Computed values

[r2SCAN meta-GGA] Cs2 Ni1 P2 S6 (P21/c, No. 14), neutral vacancy on the phosphorus sublattice (V_P), 44-atom supercell: largest on-site spin moment = 1.453 μ_B
[HSE06 hybrid DFT] F6 K1 Rh1 (R-3m, No. 166): largest on-site spin moment = 1.354 μ_B
[BEEF-vdW] Nb1 Se16 Zn15 (I-43m, No. 217) (remark: doubtful): largest on-site spin moment = 0.750 μ_B
[DFT (PBEsol)] LiFePO4 (Cmcm): largest on-site spin moment = 3.474 μ_B; vs experimental value: LiFePO4 (olivine, Pnma): ordered moment 3.8 μB (for Fe, neutron diffraction)
[DFT (PBEsol)] NaNiF3 (Cmcm) (remark: not the ground state): largest on-site spin moment = 1.643 μ_B; vs experimental value: NaNiF3 (orthorhombic, Pnma): ordered moment 2 μB (for Ni, 4.2 K)
[r2SCAN meta-GGA] Ca3 Cu2 P4 Zn2 (P-3m1, No. 164), neutral zinc-on-phosphorus antisite defect (Zn_P) (4-fold site), 44-atom supercell: largest on-site spin moment = 0.095 μ_B
[BEEF-vdW] calcium tungstate (C2/c, No. 15), lutetium-on-calcium substitution (Lu_Ca), substituted fraction x = 1/4 (remark: doubtful: differences from other cells or methods may come from unequal k-meshes, smearings or other settings): largest on-site spin moment = 0.329 μ_B
[BEEF-vdW] Ba2 La1 O6 Ru1 (R-3, No. 148) (remark: not the ground state): largest on-site spin moment = 2.007 μ_B; vs experimental value: Ba2 La1 O6 Ru1 (P-1): ordered moment 1.96 μB (powder, for Ru, neutron diffraction)
[r2SCANh] Ag2Te3Mo3O16 (C2), neutral O vacancy (site 3 of 8), 24-atom cell (remark: doubtful: differences from other cells or methods may come from unequal k-meshes, smearings or other settings): largest on-site spin moment = 0.529 μ_B
[HISS] Fe2 Pd5 (C2/c, No. 15), (001) slab, 7.0 Å slab (remark: doubtful: the result may have an error that comes from the set-up or the analysis): largest on-site spin moment = 3.587 μ_B
[r2SCAN+SOC] N2 V1 Zr2 (C2/m, No. 12), (001) slab, 11.0 Å slab (remark: doubtful: differences from other cells or methods may come from unequal k-meshes, smearings or other settings): largest on-site spin moment = 2.092 μ_B
[PBEsol+SOC] Co1 Ga1 Sc2 (Fm-3m, No. 225) (remark: not the ground state; doubtful): largest on-site spin moment = 0.276 μ_B
[SOGGA] Ce1 Cu1 O1 S1 (P4/nmm, No. 129): largest on-site spin moment = 0.849 μ_B
[r2SCAN meta-GGA] Ca2V3O8 (C2/m): largest on-site spin moment = 0.866 μ_B
[HSE12s] MnPdTe4, (010) film, about 8 Å thick ({11-20} on the underlying hexagonal axes), with Cd for the outermost Mn: largest on-site spin moment = 4.061 μ_B
[r2SCAN meta-GGA] ilmenite nickel(II) titanate (R-3, No. 148), (11-20) slab, 7.5 Å slab (remark: not the ground state): largest on-site spin moment = 1.662 μ_B
[EV93] Ba1 Mn1 P2 Se8 (P-3, No. 147), (10-10) slab, 15.8 Å slab: largest on-site spin moment = 3.211 μ_B
[PBEsol+SOC] Ag1 Cl6 K1 Os1 (P312, No. 149) (remark: doubtful: the moment doesn't fit the electron count, so bands are partly filled on this k-mesh): largest on-site spin moment = 0.952 μ_B, highest atom-resolved orbital moment mL in absolute value = 0.309 μ_B
[HSE12s] Li2 Na2 Np1 O5 (Cm, No. 8), (010) slab, 6.7 Å slab: largest on-site spin moment = 1.083 μ_B
[N12] Co1 Li2 S4 Sn1 (Pc, No. 7): largest on-site spin moment = 2.189 μ_B
[r2SCAN meta-GGA] Cs1 Fe1 Mo2 O8 (P-3m1, No. 164) (remark: not the ground state): largest on-site spin moment = 4.081 μ_B
[r2SCAN+rVV10] triclinic CuWO4 (P-1) (remark: not the ground state): largest on-site spin moment = 0.706 μ_B; vs experimental value: ordered moment 0.67 μB (for Cu)
[B3LYP] delafossite LaCuO2, arsenic-on-copper substitution (As_Cu), substituted fraction x = 1/8 (remark: doubtful: differences from other cells or methods may come from unequal k-meshes, smearings or other settings): largest on-site spin moment = 0.497 μ_B
[HSEsol] copper aluminate (I41/amd, No. 141): largest on-site spin moment = 0.817 μ_B